Simulation summary

crystal  space group  case  theory  remark  result  experimental value
Pd₂Ag₂Be  P6₃/mmc, #194  -  a learned potential, on a structure that the potential relaxed and DFT didn't  -  volume of the MLFF-optimized structure without DFT optimization 14.14 Å^3/atom; MLFF formation energy E_form of the MLFF-optimised structure without DFT re-optimisation -0.251 eV atom⁻¹; MLIP energy above competing phases (MLIP-relaxed structure, no DFT relaxation) 75 meV/atom  -
germanium phosphide  R3̄m, #166  -  r2SCAN  -  ΔHf 0.0 eV atom⁻¹  GeP (C2/m): formation enthalpy -24.37 kJ/mol (298 K, dissociation pressure)
ordered In₀.₅Ga₀.₅Se₀.₅S₀.₅  P6₃mc, #186  -  r2SCAN with independent particles and HSE06's gap, where absorption reaches 1 per μm  -  photon energy at α = 1 × 10⁴ cm⁻¹ 1.87 eV  -
Pd₂GeAs  Pmn2₁, #31  -  r2SCAN  -  V/N 17 Å^3/atom  -
AgZn₂InTe₄  I4̄2m, #121  temperature: 900, bands: hse06, carriers: electrons, doping: 19  strained cells' stresses (r2SCAN+rVV10)  -  longitudinal elastic stiffness given to AMSET 72 GPa  -
Pt₂ZnH  I4̄m2, #119  -  r2SCAN  -  magnetization M 0.0 μB per atom  -
Pb₂GeO₆  P321, #150  (303̄2) facet  r2SCAN  -  VBM depth below vacuum 6.9 eV  -
Mg₂HgS₃  Fdd2, #43  -  r2SCAN  -  ΔHf -1.2 eV atom⁻¹  -
TaSi2  I4/mmm  (110) surface  r2SCAN  -  surface energy γ 2.3 J m⁻²  -
TlCuO  I4₁/a, #88  temperature: 300  Boltzmann equation in PET-MAD, on a structure that the potential relaxed and DFT didn't  -  average phonon broadening relative to mode frequency at 300 K from the BTE with a machine-learning force field 9.56 %  -
Ba₂O  P4/nmm, #129  -  rev-vdW-DF2  -  density ρ 4.02 g cm⁻³; E_compound − E_competing phases 69 meV/atom; electronic DOS g(EF) 0.57 per eV per atom  -
W₂Re₄B₃  Ima2, #46  (110) facet  r2SCAN+rVV10  -  work function 5.0 eV  -
ordered ScSe₀.₅S₀.₅  P6̄m2, #187  -  r2SCAN  -  V/N 19 Å^3/atom  -
B₂CN₂  Pmn2₁, #31  -  r2SCAN with the gap of HSE06, with independent particles  -  highest principal refractive index n_max (λ → ∞) 2.13; WDD single-effective-oscillator energy Eo 13.4 eV  -
LiNi₄O₅  I4/m, #87  -  r2SCAN  -  magnetization M 0.0 μB per atom  -
thallium niobate  R3m, #160  -  HSE06  -  calculated band-gap energy 2.1 eV  -
La8LuSc5Al2O24  P-1  -  HSE06  -  calculated band-gap energy 5.9 eV  -
CsIn(TeO₃)BrCl  P1̄, #2  temperature: 300  Boltzmann equation in r2SCAN  -  mean phonon Γ/ω at 300 K (r2SCAN BTE) 9.02 %  -
MoRe2B6  P63/mmc  -  r2SCAN  -  magnetization M 0.0 μB per atom  -
ZnGaAsS  R3m  (11-23) surface  r2SCAN+rVV10  may be polar  surface energy γ 0.9 J m⁻²  -
magnesium thioaluminate  Imma, #74  -  r2SCAN  -  ΔHf -1.4 eV atom⁻¹  -
CsGa₅Sb₆  P4₂/nnm, #134  -  r2SCAN+rVV10  -  calculated band-gap energy 0.7 eV  -
Cs₄Cu₂BiP  Amm2, #38  -  r2SCAN  -  magnetization M 0.0 μB per atom  -
K₃TeSeSCl  Pm, #6  -  DD-RSH-CAM with spin-orbit coupling  -  calculated band-gap energy 2.9 eV  -
dysprosium oxysulfide  P3̄m1, #164  temperature: 300  Boltzmann equation in PET-OMat, on a structure that the potential relaxed and DFT didn't  -  coherence (tunnelling) conductivity normalised to total κL at 300 K (BTE, MLIP force constants) 1.00 %; MLIP-BTE ratio of four-phonon to total scattering for heat-conducting modes at T = 300 K 6.0 %; κ-weighted median phonon MFP (MLIP, BTE, 300 K) 54.2 nm; aa component of the lattice thermal conductivity tensor at 300 K (phonon Boltzmann equation, ML interatomic potential) 14.90 W m-1 K-1; lattice thermal conductivity along the b axis at 300 K from the Boltzmann transport equation with a machine-learning potential 14.90 W m-1 K-1; lattice thermal conductivity κL in the c direction at 300 K from the phonon BTE with a machine learning interatomic potential 9.70 W m-1 K-1  -
W3O8  Pbam  -  r2SCAN  -  ΔHf -2.3 eV atom⁻¹  W3O8 (phase not stated): formation enthalpy -2270 kJ/mol
Li3Pd4Al  Im-3m  -  PBEsol  -  modulus of rigidity 56 GPa; Young's modulus 144 GPa  -
lithium trisilicate  Cmc2₁, #36  -  r2SCAN  -  modulus of rigidity 47 GPa; Young's modulus 113 GPa  -
ScRhO3  R3c  -  DD-RSH-CAM with spin-orbit coupling  -  calculated DD-RSH-CAM minimum direct gap minus fundamental gap 0.03 eV  -
Rh₈ZnSi₃  Pm, #6  (013) facet  r2SCAN  -  surface energy γ 2.0 J m⁻²  -
ZrBe₂C₂  P3̄m1, #164  -  r2SCAN  -  modulus of rigidity 201 GPa; Young's modulus 460 GPa  -
FeSi-type osmium monosilicide  P2₁3, #198  -  HSE06  -  calculated band-gap energy 1.1 eV  band gap 0.34 eV (direct)